Calculated properties

r2SCAN gives a (211)-oriented surface of Ga6Pt6Sr5 [Im-3m, #229] a surface energy per unit area of 0.92 J/m^2.
r2SCAN gives B20Hg4Sc11 [P-3m1, #164] a V/N of 11.9 Å^3/atom.
r2SCAN gives a (010)-oriented surface of ILa7LiO32Ta7 [P1, #1] (remark: may be polar) a surface energy per unit area of 1.21 J/m^2.
r2SCAN gives As2CsOs2 [I4/mmm, #139] (face: (0 0 1)) a relative area of the {001} form in the equilibrium morphology of 54 %.
LDA gives a (112)-oriented surface of AlCuPt4 [Cm, #8] a surface energy per unit area of 1.99 J/m^2.
r²SCAN+rVV10 predicts that Ba3W2O9 [R-3c] has a G of 34 GPa and an E of 89 GPa.
r²SCAN+rVV10 predicts that AsInSeZn [R3m, #160] has a crystal density of 5.44 g/cm3, an energy relative to competing phases of 49 meV per atom and an atomization energy per atom of 3.06 eV/atom.
r2SCAN gives CaWO4 [Cmc21] (no spin) a V/N of 12.8 Å^3/atom. In the lab, CaWO4 (I41/a) shows a volume of 13.03 Å³/atom (diffraction).